{"compound": "YPd₂GeSi", "space_group": "I4mm, no. 107", "method": "r2SCAN", "plasma frequency [eV]": 5.49, "rms Fermi velocity [×10⁵ m/s]": 6.82, "resistivity times mean free path [×10⁻¹⁶ Ω m²]": 11.4, "lowest plasma frequency [eV]": 4.65, "highest plasma frequency [eV]": 6.87, "resistivity times mean free path along best axis [×10⁻¹⁶ Ω m²]": 7.70}
{"compound": "Hf₂PdZn₃", "space_group": "P6/mmm, no. 191", "method": "r2SCAN", "plasma frequency [eV]": 3.96, "rms Fermi velocity [×10⁵ m/s]": 3.95, "resistivity times mean free path [×10⁻¹⁶ Ω m²]": 13.7, "lowest plasma frequency [eV]": 3.19, "highest plasma frequency [eV]": 5.17, "resistivity times mean free path along best axis [×10⁻¹⁶ Ω m²]": 8.09}
{"compound": "Sc₄MgCu₅", "space_group": "P4/mmm, no. 123", "method": "r2SCAN", "plasma frequency [eV]": 4.89, "rms Fermi velocity [×10⁵ m/s]": 4.98, "resistivity times mean free path [×10⁻¹⁶ Ω m²]": 11.0, "lowest plasma frequency [eV]": 4.59, "highest plasma frequency [eV]": 5.03, "resistivity times mean free path along best axis [×10⁻¹⁶ Ω m²]": 10.4}
{"compound": "Ca₂Ir₂InGe₃", "space_group": "Cm, no. 8", "method": "r2SCAN", "plasma frequency [eV]": 4.12, "rms Fermi velocity [×10⁵ m/s]": 5.81, "resistivity times mean free path [×10⁻¹⁶ Ω m²]": 17.9, "lowest plasma frequency [eV]": 3.23, "highest plasma frequency [eV]": 5.39, "resistivity times mean free path along best axis [×10⁻¹⁶ Ω m²]": 11.2}
{"compound": "Rb₂Mg₅Pb₃", "space_group": "I4/mmm, no. 139", "method": "r2SCAN", "plasma frequency [eV]": 2.01, "rms Fermi velocity [×10⁵ m/s]": 3.47, "resistivity times mean free path [×10⁻¹⁶ Ω m²]": 46.5, "lowest plasma frequency [eV]": 0.53, "highest plasma frequency [eV]": 2.44, "resistivity times mean free path along best axis [×10⁻¹⁶ Ω m²]": 31.9}
{"compound": "Y₆PdAg₅", "space_group": "Cmmm, no. 65", "method": "r2SCAN", "plasma frequency [eV]": 4.55, "rms Fermi velocity [×10⁵ m/s]": 5.64, "resistivity times mean free path [×10⁻¹⁶ Ω m²]": 14.0, "lowest plasma frequency [eV]": 4.41, "highest plasma frequency [eV]": 4.66, "resistivity times mean free path along best axis [×10⁻¹⁶ Ω m²]": 13.7}
{"compound": "Y₃Cu₇Zn₂", "space_group": "R-3m, no. 166", "method": "r2SCAN", "plasma frequency [eV]": 3.99, "rms Fermi velocity [×10⁵ m/s]": 4.23, "resistivity times mean free path [×10⁻¹⁶ Ω m²]": 13.8, "lowest plasma frequency [eV]": 3.65, "highest plasma frequency [eV]": 4.15, "resistivity times mean free path along best axis [×10⁻¹⁶ Ω m²]": 12.2}
{"compound": "hafnium disilicide", "space_group": "Fddd, no. 70", "expt.": "HfSi2 (Cmcm): plasma energy 1.5 eV (Drude parameters from optical data collated by Nava et al.)", "method": "r2SCAN", "plasma frequency [eV]": 5.90, "rms Fermi velocity [×10⁵ m/s]": 8.57, "resistivity times mean free path [×10⁻¹⁶ Ω m²]": 12.6, "lowest plasma frequency [eV]": 5.56, "highest plasma frequency [eV]": 6.19, "resistivity times mean free path along best axis [×10⁻¹⁶ Ω m²]": 10.9}
{"compound": "MgAg6Al2", "space_group": "P42/mnm", "method": "r2SCAN", "plasma frequency [eV]": 6.77, "rms Fermi velocity [×10⁵ m/s]": 10.6, "resistivity times mean free path [×10⁻¹⁶ Ω m²]": 12.0, "lowest plasma frequency [eV]": 6.62, "highest plasma frequency [eV]": 7.06, "resistivity times mean free path along best axis [×10⁻¹⁶ Ω m²]": 11.1}
{"compound": "Ba₂Au₆SnSb", "space_group": "C2/m, no. 12", "method": "r2SCAN", "plasma frequency [eV]": 4.22, "rms Fermi velocity [×10⁵ m/s]": 7.20, "resistivity times mean free path [×10⁻¹⁶ Ω m²]": 21.4, "lowest plasma frequency [eV]": 2.88, "highest plasma frequency [eV]": 5.66, "resistivity times mean free path along best axis [×10⁻¹⁶ Ω m²]": 13.2}
{"compound": "Ag₃Mn₂Br₈", "space_group": "C2/m, no. 12", "method": "r2SCAN+U+rVV10", "plasma frequency [eV]": 0.88, "rms Fermi velocity [×10⁵ m/s]": 1.26, "resistivity times mean free path [×10⁻¹⁶ Ω m²]": 88.2, "lowest plasma frequency [eV]": 0.24, "highest plasma frequency [eV]": 1.08, "resistivity times mean free path along best axis [×10⁻¹⁶ Ω m²]": 59.8}
{"compound": "ScNiPt2", "space_group": "P4/mmm", "method": "r2SCAN", "plasma frequency [eV]": 4.35, "rms Fermi velocity [×10⁵ m/s]": 4.59, "resistivity times mean free path [×10⁻¹⁶ Ω m²]": 13.9, "lowest plasma frequency [eV]": 3.93, "highest plasma frequency [eV]": 4.55, "resistivity times mean free path along best axis [×10⁻¹⁶ Ω m²]": 13.0}